How well do first-principles methods describe KMnPO3F3 (P21/c)?

### Volume
| source | value | notes |
|---|---|---|
| expt. | 13.12 Å³/atom | 120 K, diffraction |
| r2SCAN+U | 13.26 Å³/atom | calculated |